Task: estimate the DFT-PBEsol result for Mg₃HgS₂Se₂ in R3m.
Answer: me* 0.16 m_e

Q: What does DFT-r2SCAN give for CdZnSSe in P-4m2?
A: The atomic volume is 23.9 Å^3/atom.

Q: What does r²SCAN+rVV10 give for CoCu₂ in P-62m (lattice fixed to that of CoAl₂)?
A: The calculated band gap is 0.00 eV.

Task: estimate the DFT-PBEsol result for TiNbAu in P4/nmm (uniaxial [100] strain of +1.6%).
Answer: calculated band gap 0.00 eV

Q: What does DFT (LDA) give for HP1-silicon disulfide (at 4 GPa) (remark: without LO-TO splitting)?
A: The highest-frequency Γ mode without LO–TO splitting is 602 cm^-1.
In experiments on SiS2 (bulk chain structure of edge-sharing tetrahedra, Ibam) at ambient pressure, the highest zone-centre phonon is 630 cm⁻¹ (Raman).

Task: estimate the r²SCAN+SOC result for V₂Pt₃Zn in P4/mmm (uniaxial [001] strain of +1.5%).
Answer: calculated band gap 0.00 eV

Q: What does DFT-r2SCAN give for CuAl₃P₂Se₂ in P-4m2?
A: The me* is 0.41 m_e.

Q: What does DFT-HSE06 give for CaPtN in P4₂/mmc (biaxial ε∥ = +4.5%, (110) plane)?
A: The calculated band gap is 0.00 eV.

Task: estimate the DFT-r2SCAN result for Ni2ZrTiO6 in R3.
Answer: total magnetic moment per atom 0.40 Bohr magnetons per atom

Q: What does DFT-PBEsol give for Ag₂ZnGeTe₄ in I-42m?
A: The bulk elastic modulus is 49 GPa.

Task: estimate the DFT-HSE06 result for RbZnSb in P6₃/mmc.
Answer: me* 0.10 m_e

Q: What does PBEsol+DMFT give for Y₄RuZn₃ in P4/mmm?
A: The max. long-lived d moment (PM state) is 0.029 μB, the largest instantaneous d-electron local moment is 1.452 μB and the quasiparticle mass enhancement is 1.016.

Q: What does rev-vdW-DF2 give for GeSe in Cmc21 (on the lattice of SiSe)?
A: The calculated band gap is 0.24 eV.
As measured, unstrained GeSe (orthorhombic, Pnma) has a band gap of 1.1 eV (indirect).

Task: estimate the DFT-PBEsol result for GaB2As3 in I-4m2.
Answer: lowest zone-center optical phonon frequency (negative if imaginary) 93.56 cm^-1, κl,avg (300 K) 57.23 W m-1 K-1, κL perpendicular to c at room temperature 68.20 W m-1 K-1 and direction-averaged lattice contribution to the thermal conductivity at room temperature with every element isotopically pure 59.96 W m-1 K-1

Q: What does DFT (LDA) give for Bi₃SbTe₆ in Pm (remark: doubtful: the gap is so narrow that the bands may be crossed or inverted)?
A: The calculated band gap is 0.07 eV.

Q: What does PET-OMAD-S (machine-learned potential) give for Sr2Sn in Fm-3m?
A: The enthalpy of formation is -0.61 eV/atom.